{"formula": "wolframite-type magnesium wolframate", "sg": "#13", "case": "(100)-plane biaxial strain: +0.8%", "xc": "AM05", "remark": "doubtful: the differences between the cells may be largely numerical noise or rounding", "electron band mass [m0]": 2.24}
{"formula": "Sn4SSe3", "sg": "#47", "xc": "GGA-PBEsol", "calculated density [g/cm3]": 6.011, "mean nearest-neighbour distance [Å]": 2.930, "cell length a [Å]": 4.170, "b-axis lattice constant [Å]": 5.906, "lattice parameter c [Å]": 8.343, "average distance from the Sn site to its 6 nearest neighbors [Å]": 2.951}
{"formula": "Mo3NbC3Si", "sg": "Immm", "xc": "LAK", "remark": "doubtful: it includes the strain energy of another functional's geometry", "ΔH_f [eV atom⁻¹]": 0.3}
{"formula": "ZnTe", "sg": "P63mc", "case": "at 6 GPa", "xc": "GGA-PBEsol", "V/N [Å³/atom]": 25, "experiment": "ZnTe (F-43m) at ambient pressure: volume = 28.22 Å³/atom (diffraction)"}
{"formula": "Ge8S3Se5", "sg": "#10", "xc": "PET-OMAD-S (machine-learned potential)", "bulk modulus K [GPa]": 64}
{"formula": "GeSi2", "sg": "#12", "case": "uniaxial strain ε = +1.2% along [100]", "xc": "GW (G₀W₀@PBE)", "calculated band gap [eV]": 0.9}
{"formula": "NbVNi6", "sg": "#12", "xc": "MACE-MPA-0 (machine-learned potential)", "lowest ω_opt(Γ) (< 0 if imaginary) [1/cm]": 134.0}
{"formula": "iron monoboride (FeB)", "sg": "#63", "xc": "GGA-PBEsol", "net magnetization [Bohr magnetons per atom]": 0.6, "experiment": "FeB (FeB type, Pnma): saturation moment per atom = 0.56 μB (bulk magnetic measurements)"}
{"formula": "Pb2SnTiO6", "sg": "#99", "xc": "PBE+rVV10L", "electron band mass [m0]": 0.52}
{"formula": "BaSnHf2O6", "sg": "#123", "xc": "GGA-PBE", "remark": "without LO-TO splitting", "top zone-centre optical mode [1/cm]": 741}
{"formula": "hexagonal cadmium(II) selenide", "case": "uniaxial strain ε = +2% along [0001]", "xc": "GGA-PBEsol", "elastic strain energy [meV per atom]": 1.841, "longitudinal stress in uniaxial tension (+) or compression (−) [GPa]": 1.197}
{"formula": "gadolinium hexaboride (GdB6)", "sg": "#221", "xc": "GGA-PBE", "elastic stiffness constant C44 [GPa]": 49.83, "largest atomic spin magnetic moment [μ_B]": 6.752, "experiment": "C44 = 42 GPa (single crystal, 200 K, ultrasonic), ordered moment = 6.9 μB (for Gd, neutron diffraction)"}
{"formula": "spinel HgAl2S4", "case": "at the lattice parameters of HgCr2S4", "xc": "HSE", "calculated band gap [eV]": 2.5}
{"formula": "Fe2Co3Ag3", "sg": "#99", "case": "uniaxial strain ε = +1.5% along [001]", "xc": "GGA-PBEsol", "net magnetization [Bohr magnetons per atom]": 1.3}
{"formula": "TlGa2AlP4", "sg": "#6", "xc": "PET-OMat-S (machine-learned potential)", "ΔH_f [eV atom⁻¹]": -0.3}
{"formula": "NiRuAl2", "sg": "#123", "xc": "r²SCAN", "ΔH_f [eV atom⁻¹]": -0.8}
{"formula": "EuZr3O4F6", "sg": "#225", "xc": "PBE+U", "calculated band gap on the k-point mesh, which may exceed the true gap (0 if below 0.1 eV) [eV]": 2.07}
{"formula": "Ge2SbAsTe5", "sg": "P3m1", "case": "+1% biaxial strain in the (0001) plane, other dimensions held", "xc": "rev-vdW-DF2", "mean nearest-neighbour distance [Å]": 2.973, "shortest center-to-vertex distance in the Ge coordination polyhedron [Å]": 2.980, "longest Ge–X distance (X = first-shell neighbor) [Å]": 3.030}
{"formula": "BaCaF2Cl2", "sg": "#160", "xc": "GGA-PBEsol", "ΔH_f [eV atom⁻¹]": -3.1}
{"formula": "Mg2SnGeO6", "sg": "#146", "xc": "rigid-ion Morse (force field)", "remark": "without LO-TO splitting", "top zone-centre optical mode [1/cm]": 847}
{"formula": "TaNb3C4", "sg": "#44", "xc": "MACE-MPA-0 (machine-learned potential)", "bulk modulus K [GPa]": 322}
{"formula": "V3BiSb", "sg": "R-3m", "xc": "GGA-PBE", "V/N [Å³/atom]": 19}
{"formula": "YFe2Si2", "sg": "#139", "xc": "GGA-PBEsol", "calculated density [g/cm3]": 5.888, "mean nearest-neighbour distance [Å]": 2.404, "cell length a [Å]": 3.918, "lattice parameter c [Å]": 9.435, "average distance from the Fe site to its 4 nearest neighbors [Å]": 2.243, "experiment": "a = 3.907, c = 9.927 Å (ThCr2Si2 type)"}
{"formula": "RuNbN2", "sg": "R-3m", "xc": "DFT-LDA", "calculated density [g/cm3]": 9.477, "mean nearest-neighbour distance [Å]": 2.130, "cell length a [Å]": 3.191, "lattice parameter c [Å]": 13.23, "average distance from the Ru site to its 6 nearest neighbors [Å]": 2.112}